Crystal  Space group  Case  Functional  Remark  Result  measured
fluorite-type PtSn2  Fm-3m, cubic  +1.2% equibiaxial strain in (110)  optB88-vdW  without LO-TO splitting  highest Γ-point phonon frequency 130 cm⁻¹  -
monoclinic Rb2NaInI4  P2/m, monoclinic  -0.75% equibiaxial strain in (100)  PET-OMAD-S+D3(BJ) (machine-learned potential)  -  energy relative to the unstrained structure 0.191 meV per atom; mean in-plane stress σ_∥ (positive = tensile) -0.106 GPa  -
tetragonal YScSe2  P4/mmm, tetragonal  -  GGA-PBEsol  -  Debye temperature derived from elastic moduli 309.6 K  -
Ca2Pd4SiGeP2  Amm2  -  BEEF-vdW  -  density of states within about 0.2 eV of the Fermi energy 0.421 states/eV per atom  -
tetragonal BaWS4  I41/a, tetragonal  -  B3LYP  -  calculated minimum direct energy gap 2.796 eV  -
trigonal K3YNb2O8  P-3m1, trigonal  -  DFT-LDA  -  calculated energy band gap 4.26 eV  -
tetragonal NaLi2SeCl  I4mm, tetragonal  -  r²SCAN  -  atomic volume 22.5 Å³ per atom  -
trigonal ZrMoC  P31m, trigonal  using the TiMoC cell parameters  GGA-PBEsol  -  phonon-limited basal-plane resistivity at room temperature 74.36 μΩ cm; c-axis resistivity due to electron-phonon scattering at room temperature 54.11 μΩ cm; electron-phonon mass enhancement parameter λ 0.364; electron mean free path (EMFP) at room temperature 4.049 nm  -
Mg5ZnO6  P-6m2  -  PBEsol0  -  calculated energy band gap 5.01 eV  -
tetragonal ordered GaP0.2Sb0.8  I-4, tetragonal  -  PET-OMat-S+D3(BJ) (machine-learned potential)  -  second-order elastic constant C44 42.64 GPa; ν_VRH 0.254; Vickers hardness predicted by an empirical model 4.904 GPa; longitudinal wave speed c_L in a polycrystal 4.285 km s⁻¹; transverse wave speed c_T in a polycrystalline solid 2.459 km s⁻¹; Debye temperature derived from elastic moduli 271.8 K  -
monoclinic Sr4CdCuP2As2  Pm, monoclinic  -  GGA-PBEsol  -  lowest ω_opt(Γ) (< 0 if imaginary) 43.37 cm⁻¹  -
Cs2K2OIBr  I4mm  -  GGA-PBEsol  without LO-TO splitting  highest Γ-point phonon frequency 257 cm⁻¹  -
trigonal MgTlO6I  P312, trigonal  -  r²SCAN  -  formation energy from the elements -1.09 eV/atom  -
orthorhombic Fe2Pd  Cmmm, orthorhombic  -  WC  -  density of states within about 0.2 eV of the Fermi energy 0.977 states/eV per atom; spin polarization P close to the Fermi level -72.60 %; maximum spin magnetic moment on a single atom 2.782 μB  -
cubic Ca6ZrSe8  Fm-3m, cubic  -0.75% equibiaxial strain in (001)  r²SCAN  -  energy relative to the unstrained structure 1.103 meV per atom; mean in-plane stress σ_∥ (positive = tensile) -0.880 GPa  -
rhombohedral ordered MgSe0.8Te0.2  R3m, rhombohedral  -  DFT-LDA  -  formation energy from the elements -1.09 eV/atom  -
orthorhombic CaRh2B2  Fddd, orthorhombic  -  OFR2  doubtful: it includes the strain energy of another functional's geometry  formation energy from the elements -0.66 eV/atom  -
orthorhombic Si2CSn  Fmm2, orthorhombic  -  mBJ  -  CBM effective mass 0.19 mₑ  -
trigonal ordered VTe0.5Se1.5  P-3m1, trigonal  -  rVV10  -  formation energy from the elements -0.54 eV/atom  -
hexagonal TiN  P-6m2, hexagonal  -  r²SCAN  -  crystal density 5.257 g/cm3; avg. NN distance r_NN 2.148 Å; lattice parameter along the a axis 2.886 Å; unit-cell parameter c 2.709 Å; average distance from the Ti site to its 6 nearest neighbors 2.148 Å  TiN (cubic (fcc), Fm-3m): density 5.4 g/cm³
rhombohedral NiPtF6  R-3, rhombohedral  -  r²SCAN  -  atomic volume 11.9 Å³ per atom  volume 12.00 Å³/atom (diffraction)
trigonal InAl5P4Sb2  P3m1, trigonal  -  r²SCAN  -  lattice parameter along the a axis 4.060 Å; unit-cell parameter c 20.19 Å; crystal density 3.557 g/cm3; avg. NN distance r_NN 2.447 Å  -
trigonal MgCd7SSe7  P3m1, trigonal  -  HSE  -  calculated minimum direct energy gap 1.678 eV  -
BeZn3Se4  I-42m  -  r²SCAN  without LO-TO splitting  highest Γ-point phonon frequency 467 cm⁻¹  -